Crystal & Space group & Case & Functional & Remark & Result & observed \\
\hline
Mo1 Nb1 S8 W2 & Pmm2 & +3% biaxial strain parallel to (010) & GFN1-xTB (tight binding) & - & density of states N(E) averaged over approximately E$_F$ ± 0.4 eV 0.345 states/eV per atom; elastic strain energy 18.43 meV per atom; half-trace of the in-plane stress tensor (compression negative) 5.334 GPa & - \\
HfGeSi2O8 & Imm2 & - & GGA-PBEsol & - & atomic volume 9.5 Å3/atom & - \\
cubic ZnTe & - & +2.4% biaxial strain parallel to (001) & LDA & - & orientationally averaged effective hole mass (harmonic average) 0.172 m₀; elastic strain energy 6.638 meV per atom; half-trace of the in-plane stress tensor (compression negative) 1.630 GPa & unstrained ZnTe (zincblende, F-43m): hole mass 0.65 m_e (300 K) \\
D019 Ti$_3$In & - & - & GGA-PBEsol & - & volumetric mass density 6.158 g cm⁻³; mean nearest-neighbor separation 2.891 angstrom; lattice parameter along the a axis 5.832 angstrom; length of lattice vector c 4.731 angstrom; ⟨d⟩ from the In site to its 12 NNs 2.915 angstrom & a = 5.89 Å (D0_19 (Ni3Sn type), 298 K, X-ray diffraction) \\
Br1 Mg1 N1 Zn1 & R3m & under an applied pressure of 1.5 GPa & RPBE+D3 & doubtful & orientationally averaged effective hole mass (harmonic average) 0.648 m₀ & - \\
ordered Mg$_{0.5}$Cd$_{0.5}$GeO$_3$ & R3 & - & LDA & - & orientationally averaged effective hole mass (harmonic average) 2.071 m₀ & - \\
Co2 Ge2 Ta1 & Pbcm & - & GGA-PBE & - & formation enthalpy -0.22 eV atom⁻¹ & - \\
Ga3 Li1 Na2 S3 Se3 & P31c & - & SevenNet-l3i5 (machine-learned potential) & - & G$_{Hill}$ 10.61 GPa; Young's modulus (Voigt–Reuss–Hill average) 29.68 GPa; frequency of the highest optical mode at Γ in the computed cell 290.8 1/cm; energy difference ΔE with respect to the P31m arrangement having 67% dissimilar-atom pairs -0.209 meV per atom; Poisson's ratio from the Hill-averaged bulk and shear moduli 0.399; polycrystalline P-wave velocity 3.927 km s⁻¹ & - \\
Al1 Ga2 P3 & P3m1 & under uniaxial strain of -1% in the [0001] direction & PET-OMAD-S (machine-learned potential) & - & atomic volume 20.1 Å3/atom & - \\
ordered Mg$_{0.25}$Cd$_{0.75}$S$_{0.5}$Se$_{0.5}$ & Amm2 & -2.4% biaxial strain parallel to (010) & GGA-PBEsol & - & electron band mass 0.12 m₀ & - \\
MnP-type NiSi & Pnma & -2.4% biaxial strain in the (010) plane & LDA & - & atomic volume 11.2 Å3/atom & unstrained NiSi (Pnma): volume 12.15 Å³/atom (diffraction) \\
GaAl6N7 & R3m & -1.5% biaxial strain in the (0001) plane & GGA-PBEsol & - & orientationally averaged effective hole mass (harmonic average) 0.711 m₀; elastic strain energy 7.616 meV per atom; half-trace of the in-plane stress tensor (compression negative) -7.701 GPa & - \\
ordered Hg$_{0.5}$Zn$_{0.5}$S & P6$_3$mc & under uniaxial strain of +0.8% in the [11$\bar{2}$0] direction & MACE-MPA-0+D3(BJ) (machine-learned potential) & - & lowest zone-centre optic mode frequency (negative when imaginary) 26.60 1/cm & - \\
Bi1 Fe1 I1 & Pmn2$_1$ & - & GGA-PBEsol & doubtful: the average over energy may be far from the value at the Fermi level itself, and can even change the other way & density of states N(E) averaged over approximately E$_F$ ± 0.2 eV 0.727 states/eV per atom; spin polarisation of the electronic states near the Fermi level -48.86 % & - \\
O5 Si1 Zn3 & P4/nmm & +0.5% biaxial strain parallel to (001) & GGA-PBE & doubtful & orientationally averaged effective hole mass (harmonic average) 1.465 m₀ & - \\
In2AlSb2As & P3m1 & - & GGA-PBEsol & - & atomic volume 30.6 Å3/atom & - \\
ordered Zr$_{0.25}$Hf$_{0.75}$Si & Pmm2 & in the ZrTa$_3$Si$_4$ lattice & GGA-PBE & doubtful & density of states N(E) averaged over approximately E$_F$ ± 0.2 eV 0.575 states/eV per atom & - \\
ScB12 & Fm-3m & -0.75% biaxial strain in the (110) plane & LDA & doubtful & density of states N(E) averaged over approximately E$_F$ ± 0.4 eV 0.079 states/eV per atom & - \\
cubic GaAs & - & - & GW (G0W0 from PBE) & - & computed smallest direct gap 0.978 eV & band gap 1.42 eV (zincblende, 300 K, spectroscopic ellipsometry) \\
24R-SiC & - & +1.6% biaxial strain parallel to (10$\bar{1}$0) & MEAM (force field) & - & elastic strain energy 7.634 meV per atom; half-trace of the in-plane stress tensor (compression negative) 7.262 GPa & - \\
Bi1 O6 Pb1 Sb1 & P312 & - & GGA-PBE & - & formation enthalpy -1.15 eV atom⁻¹ & - \\
Co1 Re2 Si1 & F$\bar{4}$3m & - & GGA-PBE & - & volumetric mass density 14.23 g cm⁻³; mean nearest-neighbor separation 2.592 angstrom; lattice parameter along the a axis 5.985 angstrom; ⟨d⟩ from the Re site to its 8 NNs 2.592 angstrom & - \\
Co2 Ni1 Ru1 & Cmmm & - & PW91 & - & density of states N(E) averaged over approximately E$_F$ ± 0.2 eV 1.379 states/eV per atom; mean Fermi speed 2.949 10⁵ m/s; spin polarisation of the electronic states near the Fermi level -16.35 %; maximum site-projected spin moment 1.306 μB & - \\
Mg6 S7 Zn1 & R$\bar{3}$m & - & r2SCAN+D3(BJ)-ATM & doubtful: it includes the strain energy of another functional's geometry & formation enthalpy -1.61 eV atom⁻¹ & - \\
InGa2Sb2As & P3m1 & at 6 GPa & LDA & doubtful: the gap is so narrow that the bands may be inverted & orientationally averaged effective hole mass (harmonic average) 0.066 m₀ & - \\
rock-salt AgCl & - & under uniaxial strain of -1.5% in the [001] direction & r²SCAN & - & lowest zone-centre optic mode frequency (negative when imaginary) 107.7 1/cm; mean high-frequency relative permittivity 4.532 & unstrained AgCl (NaCl type, Fm-3m): electronic permittivity 4 (infrared reflectivity oscillator fit) \\
Ag3 In1 O2 & Cmme & under an applied pressure of 6 GPa & GGA-PBEsol & - & atomic volume 15.7 Å3/atom & - \\
Ge1 Hf2 O3 & P$\bar{6}$m2 & - & PW91 & - & density of states N(E) averaged over approximately E$_F$ ± 0.2 eV 0.601 states/eV per atom & - \\
Ba2ZrRuO6 & P4/mmm & - & MACE-MPA-0 (machine-learned potential) & without LO-TO splitting & top zone-centre optical mode 657 1/cm & - \\
S1 Sn1 & Pnma & -2.4% biaxial strain parallel to (010) & GGA-PBEsol & without LO-TO splitting & top zone-centre optical mode 284 1/cm & - \\
ZnAl2CGe & P3m1 & - & GGA-PBE & - & computed energy band gap 0.00 eV & - \\
HfVN2 & P-6m2 & +2.4% biaxial strain in the (0001) plane & GGA-PBEsol & - & density of states N(E) averaged over approximately E$_F$ ± 0.2 eV 0.572 states/eV per atom; mean Fermi speed 3.072 10⁵ m/s; elastic strain energy 20.29 meV per atom; half-trace of the in-plane stress tensor (compression negative) 13.18 GPa & - \\